DFT results

We ran GGA-PBE on SrCd₂As₂ in #164 (on the lattice of SrCd2P2) (remark: without LO-TO splitting) and found that its top optical phonon is 181 cm⁻¹.

We ran GGA-PBEsol on Ti₃MoCN₃ in #38 (remark: without LO-TO splitting) and found that its top optical phonon is 734 cm⁻¹.

When beta-PtAl is calculated with PET-OMAD-S (machine-learned potential) (remark: without LO-TO splitting), the top optical phonon is 226 cm⁻¹.

When TiC₂O₆ in #21 is calculated with GGA-PBEsol (remark: without LO-TO splitting), the top optical phonon is 1228 cm⁻¹.

When MgCdSSe in #156 is calculated with GGA-PBE (remark: without LO-TO splitting), the top optical phonon is 293 cm⁻¹.

Experimentally, S (orthorhombic S8, Fddd) at ambient pressure has a highest zone-centre phonon of 470 cm⁻¹ (powder, Raman). When S in P3121 (at 1.5 GPa) is calculated with SevenNet-l3i5+D3(BJ) (machine-learned potential) (remark: without LO-TO splitting), the top optical phonon is 483 cm⁻¹.

When Ba3SrTe4 in Pm-3m (+1% uniaxial strain along [110]) is calculated with GGA-PBEsol (remark: without LO-TO splitting), the top optical phonon is 112 cm⁻¹.

When ZnSiO₃ (zinc metasilicate) in #12 is calculated with rigid-ion Morse (force field) (remark: doubtful: it relaxed to a cell whose proportions differ from the given one's by over 8%; without LO-TO splitting), the top optical phonon is 967 cm⁻¹.

When Si3N4 (P63/m) is measured, the highest zone-centre phonon is 1047 cm⁻¹ (Raman). We ran PET-OMAD-S (machine-learned potential) on willemite-II silicon nitride in #220 (remark: without LO-TO splitting) and found that its top optical phonon is 911 cm⁻¹.

When BaPbNb2O6 in P4/mmm is calculated with MACE-MPA-0 (machine-learned potential) (remark: without LO-TO splitting), the top optical phonon is 441 cm⁻¹.

Experimentally, ZrO2 (monoclinic, P21/c) at ambient pressure has a highest zone-centre phonon of 757 cm⁻¹ (highest Raman-active mode, Raman spectroscopy). When cubic zirconia in #225 (at 4 GPa) is calculated with GGA-PBE (remark: without LO-TO splitting), the top optical phonon is 560 cm⁻¹.

We ran GGA-PBEsol on Sn₂GeSiO₈ in #65 (remark: without LO-TO splitting) and found that its top optical phonon is 801 cm⁻¹.

We ran GGA-PBEsol on Sc₂InGaN₄ in #10 (remark: without LO-TO splitting) and found that its top optical phonon is 648 cm⁻¹.

When Fe₂CoMn in #63 is calculated with PET-OMat-S (machine-learned potential) (remark: without LO-TO splitting), the top optical phonon is 304 cm⁻¹.

When B2 ScAl is calculated with GGA-PBEsol (remark: without LO-TO splitting), the top optical phonon is 291 cm⁻¹.

We ran rVV10 on PbZnS₂ in #186 (remark: without LO-TO splitting) and found that its top optical phonon is 331 cm⁻¹.

We ran GGA-PBE on ZrMoCN in #156 (remark: without LO-TO splitting) and found that its top optical phonon is 607 cm⁻¹.

We ran r2SCAN meta-GGA on LiCdF₃ in #221 (remark: without LO-TO splitting) and found that its top optical phonon is 618 cm⁻¹.

We ran SevenNet-0 (machine-learned potential) on K₅AuCS in #160 (remark: without LO-TO splitting) and found that its top optical phonon is 471 cm⁻¹.

We ran GGA-PBE on In₂PAs in #115 (+2.25% shear strain between [001] and [100]) (remark: without LO-TO splitting) and found that its top optical phonon is 284 cm⁻¹.

We ran EAM (force field) on TaW4 in C2/m (remark: without LO-TO splitting) and found that its top optical phonon is 218 cm⁻¹.

In the lab, unstrained CaF2 (fluorite, Fm-3m) shows a highest zone-centre phonon of 323 cm⁻¹ (single crystal, 300 K, Raman spectroscopy). When CaF2 in Fm-3m (+0.75% uniaxial strain along [110]) is calculated with PBE+D3(BJ) (remark: without LO-TO splitting), the top optical phonon is 320 cm⁻¹.

We ran r²SCAN+rVV10 on 1T-titanium disulfide in #164 (+2% biaxial strain in the (0001) plane, other dimensions held) (remark: without LO-TO splitting) and found that its top optical phonon is 360 cm⁻¹.

When HgTe (zinc blende, F-43m) is measured, the highest zone-centre phonon is 116 cm⁻¹ (film, 1.5 K, resonant Raman scattering). We ran Stillinger-Weber (force field) on wurtzite mercury telluride in #186 (remark: without LO-TO splitting) and found that its top optical phonon is 171 cm⁻¹.

We ran GGA-PBEsol on Cd2SeTe in P3m1 (-1.5% biaxial strain in the (0001) plane) (remark: without LO-TO splitting) and found that its top optical phonon is 179 cm⁻¹.

Experiment gives unstrained ZnTe (zinc blende, F-43m) a highest zone-centre phonon of 177 cm⁻¹ (single crystal, 300 K, off-resonance Raman). When hexagonal zinc telluride in #186 (+3% biaxial strain in the (0001) plane, other dimensions held) is calculated with GGA-PBEsol (remark: without LO-TO splitting), the top optical phonon is 168 cm⁻¹.

When Ir₂ZnB₂ in #139 is calculated with revPBE (remark: without LO-TO splitting), the top optical phonon is 700 cm⁻¹.

When Fe₂Co₃Ni in #8 is calculated with EAM (force field) (remark: without LO-TO splitting), the top optical phonon is 320 cm⁻¹.

When HfZr₃O₈ in #111 is calculated with GGA-PBEsol (remark: without LO-TO splitting), the top optical phonon is 707 cm⁻¹.

We ran r2SCAN meta-GGA on Sn₂GeC in #115 (remark: without LO-TO splitting) and found that its top optical phonon is 479 cm⁻¹.

When Ta₂O₅ (tantalum pentoxide) in #11 is calculated with PBE+D3(BJ) (remark: doubtful; without LO-TO splitting), the top optical phonon is 959 cm⁻¹.

When ZnCu₃O₄ in #107 is calculated with PBE+D3(BJ) (remark: without LO-TO splitting), the top optical phonon is 570 cm⁻¹.